First-principles data

At the r2SCAN meta-GGA level, AlNiRuTi (F-43m) shows a density ρ of 7.356 g/cc, an average nearest-neighbor distance of 2.581 Å, a cell parameter a of 5.961 Å and a mean Ni-site bond distance (CN = 8) of 2.581 Å.
According to r2SCAN meta-GGA, Rh5Sb3 (Cmmm) has a density ρ of 11.13 g/cc, an average nearest-neighbor distance of 2.671 Å, a cell parameter a of 7.308 Å, a unit-cell parameter b of 8.668 Å, a unit cell dimension c of 4.144 Å and a mean radius of the first coordination shell around the antimony site of 2.852 Å.
At the r2SCAN meta-GGA level, AlNi4Ta2Ge5 (I4/mmm) shows a density ρ of 9.977 g/cc, an average nearest-neighbor distance of 2.563 Å, a cell parameter a of 4.123 Å, a unit cell dimension c of 19.33 Å, an average distance d_avg from Al to the 4 nearest atoms of 2.499 Å and an average distance d_avg from Ge to the 4 nearest atoms of 2.523 Å.
According to DFT (PBEsol), PbHg2MgS4 (I-4) has a density ρ of 5.931 g/cc, an average nearest-neighbor distance of 2.526 Å, a cell parameter a of 5.960 Å, a unit cell dimension c of 11.99 Å and an average distance d_avg from S to the 4 nearest atoms of 2.593 Å.
According to r2SCAN meta-GGA, Mo4W (R-3m) has a density ρ of 12.02 g/cc, an average nearest-neighbor distance of 2.729 Å, a cell parameter a of 4.462 Å, a unit cell dimension c of 13.65 Å and a mean W-site bond distance (CN = 8) of 2.732 Å.
According to r2SCAN meta-GGA, Ga5Sb2As3 (Cm) has a density ρ of 5.411 g/cc, an average nearest-neighbor distance of 2.491 Å, a cell parameter a of 13.73 Å, a unit-cell parameter b of 4.146 Å, a unit cell dimension c of 10.13 Å and a conventional unit-cell parameter β of 119.6 °.
According to r2SCAN meta-GGA, Mg3NP (Pm-3m) has a density ρ of 2.736 g/cc, an average nearest-neighbor distance of 2.248 Å, a cell parameter a of 4.152 Å and a mean P-site bond distance (CN = 12) of 2.936 Å.
Experimentally, Pt2LuSi2 (I4/mmm) has a = 4.095, c = 9.939 Å (diffraction). According to DFT (PBEsol), Pt2LuSi2 (I4/mmm) has a density ρ of 12.53 g/cc, an average nearest-neighbor distance of 2.507 Å, a cell parameter a of 4.102 Å, a unit cell dimension c of 9.789 Å and a mean Pt-site bond distance (CN = 8) of 2.667 Å.
In experiments on unstrained ZnS (cubic, F-43m), the density is 4.087 g/cm³ (298 K). At the r2SCAN meta-GGA level, zinc-blende ZnS (F-43m) (-2% uniaxial deformation along [001]) shows a density ρ of 4.161 g/cc, an average nearest-neighbor distance of 2.329 Å, a minimum first-shell distance around Zn of 2.329 Å, a distance from Zn to its farthest first-shell neighbor of 2.329 Å and a ⟨ε⊥⟩ of 0.763 %.
According to HSE06 hybrid DFT, AuRb2I (Cmcm) has a density ρ of 4.538 g/cc, an average nearest-neighbor distance of 3.485 Å, a cell parameter a of 5.035 Å, a unit-cell parameter b of 27.65 Å, a unit cell dimension c of 5.202 Å and a mean I-site bond distance (CN = 6) of 3.648 Å.
At the HSE06 hybrid DFT level, Al2C3N6 (R-3c) shows a density ρ of 2.460 g/cc, an average nearest-neighbor distance of 1.355 Å, a cell parameter a of 5.450 Å, a unit cell dimension c of 27.40 Å and a mean Al-site bond distance (CN = 6) of 2.012 Å.
At the r2SCAN meta-GGA level, CaHN (I4mm) shows a density ρ of 2.607 g/cc, an average nearest-neighbor distance of 1.451 Å, a cell parameter a of 3.522 Å, a unit cell dimension c of 5.658 Å and a mean Ca-site bond distance (CN = 10) of 2.498 Å.